Computed values

Compound; Symmetry; Case; Theory; Remark; Result; observed
orthorhombic Ca₂GeO₄; Pbam; -; AM05; -; average electron effective mass 0.40 mₑ; -
trigonal NaSi; P3m1; -; HSE06+D3(BJ); doubtful: it includes the strain energy of another functional's geometry; formation energy per atom 0.0 eV/atom; -
SrGa2Te4; Cccm; -; HSE; -; "unit-cell parameter a 6.768 angstrom; length of lattice vector b 11.77 angstrom; length of lattice vector c 11.83 angstrom; calculated density 5.202 g/cm^3; average nearest-neighbour interatomic distance 2.751 angstrom"; a = 6.74, b = 11.621, c = 11.634 Å (diffraction, on the paper's own axes)
Al2CO; R-3m; -; r²SCAN; without LO-TO splitting; maximum zone-center phonon frequency (no LO-TO splitting) 789 cm^-1; -
cubic AlWBa₂O₆; Fm3̄m; -; LAK; -; formation energy per atom -2.9 eV/atom; -
trigonal ZnLiCsO₂; P3m1; -; LDA; -; average electron effective mass 0.28 mₑ; -
orthorhombic WCr₂; Fmmm; -; BEEF-vdW; -; volume 13 A^3/atom; -
fluorite-type NiSi₂; -; uniaxially strained by +1% along [110]; GGA-PBEsol; -; volume 13 A^3/atom; unstrained NiSi2 (Fm-3m): volume 13.17 Å³/atom (diffraction)
monoclinic Ga₄InN₄Sb; Cm; -; GGA-PBEsol; -; density of states within about 0.4 eV of the Fermi energy 0.150 states/eV per atom; -
Cd3Zn2Sn; P4/mmm; -; HSE; -; compression modulus 53 GPa; -
Sc2InGaN4; C2/m; -; r2SCAN+SOC; -; volume 11 A^3/atom; -
trigonal InSrCsI₆; P312; -; M05; -; theoretical Eg (direct) 3.672 eV; -